monoclinic SrBaGeS4 (P21/m), uniaxial strain ∥ [100]: -2.4%
functional: MACE-MPA-0 (machine-learned potential)
average volume per atom: 27.2 Å³/atom

Ta4TiFe (C2/m)
functional: r2SCAN meta-GGA
average volume per atom: 16.6 Å³/atom

TiMo2S8 (P-3m1), at 2 GPa
functional: rev-vdW-DF2
average volume per atom: 21.6 Å³/atom

triclinic C4H5NO4S (P-1)
functional: r²SCAN+D3(BJ)
average volume per atom: 9.8 Å³/atom
lab value: volume 10.29 Å³/atom (150 K, diffraction)

hexagonal Ga2CuTi6 (P-62m)
functional: r²SCAN+rVV10
average volume per atom: 15.9 Å³/atom

rhombohedral HfCdO3 (R3), R3 ordering, 88% unlike pairs
functional: HSE06 hybrid DFT
average volume per atom: 12.9 Å³/atom

triclinic C16H4Br4N4 (P-1), +2.4% biaxial strain parallel to (100)
functional: r²SCAN+D4
average volume per atom: 13.9 Å³/atom

rhombohedral ordered HgSe0.5Te0.5 (R3m)
functional: r2SCAN meta-GGA
average volume per atom: 32.6 Å³/atom

Rb2NiBr5 (I4mm)
functional: PBE0-1/3
average volume per atom: 35.5 Å³/atom

Hf2Si (I4/mcm)
functional: HSE12
average volume per atom: 18.7 Å³/atom

trigonal OsMnBaO6 (P312), -1.5% biaxial strain parallel to (0001)
functional: r2SCAN meta-GGA
average volume per atom: 14.2 Å³/atom

tetragonal Pb2Pd2Sr (P4/nmm)
functional: r2SCAN meta-GGA
average volume per atom: 25.1 Å³/atom

monoclinic C5H12N2S (P21/c), pressure: 0.5 GPa
functional: r²SCAN+D3(BJ)
average volume per atom: 8.4 Å³/atom
lab value: C5H12N2S (P21/c) at ambient pressure: volume 9.82 Å³/atom (293 K, diffraction)

cubic Co7Mn (Fm-3m), pressure: 3 GPa
functional: MEAM (force field)
average volume per atom: 10.9 Å³/atom

SO2Cl2 (Fdd2), at 2 GPa
functional: HSE06+D3
average volume per atom: 19.2 Å³/atom

trigonal Sn4In2CuAu (P3m1)
functional: PET-MAD-S 1.6 (machine-learned potential)
average volume per atom: 24.6 Å³/atom

trigonal Zn5MgSe2Te4 (P3m1)
functional: HSE06 hybrid DFT
average volume per atom: 27.7 Å³/atom

Na2Mn3Cl8 (R-3m), spins parallel
functional: AM05
average volume per atom: 24.0 Å³/atom
lab value: Na2Mn3Cl8 (R-3m): volume 24.19 Å³/atom (diffraction)

Ti5Co6Cu (Immm), -1.5% uniaxial strain along [001]
functional: HSE06 hybrid DFT
average volume per atom: 12.3 Å³/atom

NbAuGa (P63/mmc)
functional: SCAN
average volume per atom: 16.4 Å³/atom

trigonal NbLi2F6 (P312)
functional: MS-B86bl
average volume per atom: 12.2 Å³/atom
lab value: NbLi2F6 (P-31m): volume 10.95 Å³/atom (diffraction)

rhombohedral Al4RuRh2 (R3m), +1% biaxial strain parallel to (0001)
functional: HISS
average volume per atom: 14.5 Å³/atom

CoSnNi6 (P4/mmm)
functional: DFT (PBEsol)
average volume per atom: 11.4 Å³/atom

CoAu3 (I4/mmm)
functional: MACE-MPA-0 (machine-learned potential)
remark: not the ground state
average volume per atom: 16.5 Å³/atom